Calculated properties

| crystal | symmetry | case | theory | remark | result | expt. |
|---|---|---|---|---|---|---|
| Mo2SSe3 | Imm2, no. 44 | +1% biaxial strain in the (010) plane | r2SCAN+D3(BJ) | - | volume 20.1 Å³/atom | - |
| NiPtCu | P3m1, no. 156 | - | PBEsol | - | E_form -0.02 eV per atom | - |
| Mn2GeMoO7 | Cm, no. 8 | -2% biaxial strain in the (001) plane | PBE+U | - | magnetic moment per atom 0.91 Bohr magnetons per atom | - |
| SnSi3 | Pmma, no. 51 | - | SCAN | - | mean density of states in a window of roughly ±0.2 eV centred on E_F 0.126 states/eV per atom | - |
| Ba3TiO5 | I4/mcm, no. 140 | - | LDA | without LO-TO splitting | top zone-centre optical mode 776 cm-1 | - |
| Ba2TiSnO6 | P4/mmm, no. 123 | +1.6% biaxial strain in the (100) plane | PBEsol | - | volume 13.7 Å³/atom | - |
| orthorhombic perovskite CdSnO3 | - | - | HSE06@PBE | - | calculated E_g (direct) 2.545 eV | optical gap = 3.0 eV (at an unstated temperature) |
| GeSiN2O | Cm, no. 8 | -0.5% biaxial strain in the (001) plane | GLLB-SC | doubtful | directional harmonic mean hole mass ⟨1/m_h*⟩⁻¹ 3.496 m_e | - |
| ZrCl4 | P2/c, no. 13 | -3% uniaxial strain along [010] | PBE0@PBE | - | calculated E_g 5.82 eV | - |
| Nb2CuAl | Pmmm | - | PBEsol | doubtful | average electron speed at the Fermi level 3.555 10⁵ m/s | - |
| CuCd4As3 | P-6m2, no. 187 | - | PBEsol | - | volume 21.1 Å³/atom | - |
| WMoO4 | P-42_1m, no. 113 | - | PBE | - | volume 11.3 Å³/atom | - |
| Ni2GeSi | P2_1/m, no. 11 | at 8 GPa | RPBE | - | volume 12.7 Å³/atom | - |
| MgCdTi2O6 | R3, no. 146 | +1.2% uniaxial strain along [1-100] | PBE | - | volume 11.4 Å³/atom | - |
| Li3Cu5O4 | C2, no. 5 | - | mBJ | - | CBM effective mass 1.78 m_e | - |
| Al2Se2Te | R-3m, no. 166 | - | r2SCAN+D3(BJ) | - | volumetric mass density 4.865 g cm⁻³; nearest-neighbor distance averaged over all atoms 2.558 Å; unit-cell parameter a 3.759 Å; lattice parameter c 28.40 Å; average distance from the Al site to its 3 nearest neighbors 2.468 Å | - |
| PbSi4CGe4 | R3m, no. 160 | - | MS2 | - | mean density of states in a window of roughly ±0.2 eV centred on E_F 0.231 states/eV per atom | - |
| zinc blende AlP | - | +3.6% uniaxial strain along [110] | PET-OMat-S+D3(BJ) (machine-learned potential) | - | strain energy 9.419 meV/atom; tension-positive uniaxial stress 4.176 GPa | - |
| MgCd4Zn3O8 | Pm | -2.4% uniaxial strain along [001] | r²SCAN | - | CBM effective mass 0.15 m_e | - |
| La3Ir8Ag | R3m, no. 160 | - | PBEsol | - | volume 18.2 Å³/atom | - |
| DyNbS4 | I-4m2 | at 1 GPa | PBEsol | - | magnetic moment per atom 0.84 Bohr magnetons per atom | - |
| In2PAs | P-4m2, no. 115 | -2% biaxial strain in the (100) plane | PET-OMat-S (machine-learned potential) | - | lowest optical-branch frequency at the BZ center (negative for an imaginary mode) 56.90 cm-1 | - |
| FeCoPtNi | Pmmm, no. 47 | +0.8% biaxial strain in the (001) plane | PW91 | - | magnetic moment per atom 1.40 Bohr magnetons per atom | unstrained FeCoPtNi (alloy, Fm-3m): saturation moment per atom = 1.452 μB (50 K, isothermal magnetization) |
| La4ZrSi2O12 | R-3 | -0.8% biaxial strain in the (0001) plane | SevenNet-l3i5+D3(BJ) (machine-learned potential) | - | volume 11.7 Å³/atom | - |